Computed values

We ran DFT (PBEsol) on Mn2Cu3 (space group I4/mmm) (-0.5% uniaxial strain along [100]) and found that its c lattice constant is 13.66 Å, its ρ_calc is 8.128 g/cc, its ⟨d_NN⟩ is 2.511 Å, its minimum first-shell distance around Mn is 2.516 Å, its maximum distance from Mn to its first-shell neighbors is 3.014 Å and its mean transverse strain ε_trans is 0.251 %. We ran PET-OMAD-S (machine-learned potential) on rhombohedral In₃N₇Sc₄ (space group #166) (under biaxial strain of -2% in the (0001) plane) and found that its average volume per atom is 11.4 Å^3/atom. When Hf3MoN4 (space group Pmn21) (+0.8% uniaxial strain along [001]) is calculated with DFT-LDA, the average volume per atom is 11.0 Å^3/atom. We ran DFT (PBE) on YAl2BN4 (space group Pm) (remark: doubtful) and found that its directionally averaged hole effective mass (harmonic mean) is 2.234 m0. We ran DFT (PBE) on tetragonal Br₆Cs₂CuIn (space group #139) ((110) plane strained biaxially by +1.5%, remaining dimensions unchanged) (remark: doubtful) and found that its directionally averaged hole effective mass (harmonic mean) is 1.036 m0. We ran PET-OMat-S (machine-learned potential) on tetragonal HgS₄SnZn (space group #82) (uniaxially strained by -4.5% along [110], zero transverse strain) and found that its strain-induced change in total energy is 9.109 meV atom⁻¹ and its applied uniaxial stress (σ > 0 for tension) is -2.617 GPa. We ran DFT (PBE) on scheelite-type strontium tungsten oxide and found that its average volume per atom is 15.2 Å^3/atom. When Li12Mn4SO11 (space group Amm2) is calculated with DFT (PBEsol) (remark: not the ground state), the magnetization M is 0.56 μ_B/atom. When cubic F₆In₂KMo (space group #225) is calculated with HSE06@PBE, the magnetization M is 0.30 μ_B/atom. We ran DFT (PBE) on orthorhombic Al₂O₅Sn (space group #63) (remark: doubtful) and found that its directionally averaged hole effective mass (harmonic mean) is 2.368 m0. When rhombohedral AlInO₃ (space group #160) (under biaxial strain of -2.25% in the (101̄0) plane) is calculated with DFT (PBE), the computed energy band gap is 2.12 eV. We ran PBE0@PBE on CdHgZnS3 (space group P3m1) (-1% biaxial strain in the (0001) plane) and found that its computed energy band gap is 2.07 eV. We ran rev-vdW-DF2 on tetragonal CdMg₂O₄Zn (space group #99) and found that its mean density of states in a window of roughly ±0.2 eV centred on E_F is 0.037 states/eV per atom. When monoclinic Pb₃Se₂Te (space group #12) (under biaxial strain of +1% in the (001) plane) is calculated with PET-OMat-S (machine-learned potential), the average volume per atom is 32.1 Å^3/atom. When GeSi2 (space group P3m1) (+2% uniaxial strain along [0001], other dimensions held) is calculated with DFT (PBEsol), the ⟨d_NN⟩ is 2.390 Å, the minimum first-shell distance around Ge is 2.399 Å and the maximum distance from Ge to its first-shell neighbors is 2.436 Å. We ran PET-OMat-S (machine-learned potential) on trigonal AlGaP₂ (space group #156) and found that its average volume per atom is 20.9 Å^3/atom. When rhombohedral BiCo₃O₈Zn₂ (space group #166) is calculated with PBE+U, the magnetization M is 0.00 μ_B/atom. When hexagonal AgFeP (space group #189) is calculated with DFT-LDA, the computed energy band gap is 0.00 eV. When a sheet of TiVS4 is calculated with HSE06 hybrid DFT, the computed energy band gap is 0.00 eV. When trigonal AlCa₄Ga₃H₄Si₄ (space group #156) is calculated with HSE06 hybrid DFT, the computed energy band gap is 0.57 eV. We ran PET-MAD-S 1.6 (machine-learned potential) on rhombohedral aluminium oxide (space group #160) (under uniaxial strain of +0.75% in the [112̄0] direction) and found that its strain-induced change in total energy is 0.350 meV atom⁻¹ and its applied uniaxial stress (σ > 0 for tension) is 1.741 GPa. We ran DFT-LDA on cesium hexaiodostannate(IV) double perovskite (under uniaxial strain of +2% in the [001] direction) (remark: without LO-TO splitting) and found that its highest-frequency Γ mode without LO–TO splitting is 164 cm-1. When half-Heusler FeSbTa is calculated with DFT (PBEsol) (remark: without LO-TO splitting), the highest-frequency Γ mode without LO–TO splitting is 278 cm-1. We ran r2SCAN meta-GGA on rutile niobium(IV) oxide and found that its average volume per atom is 11.8 Å^3/atom. As measured, NbO2 (I41/a) has a volume of 11.68 Å³/atom (diffraction).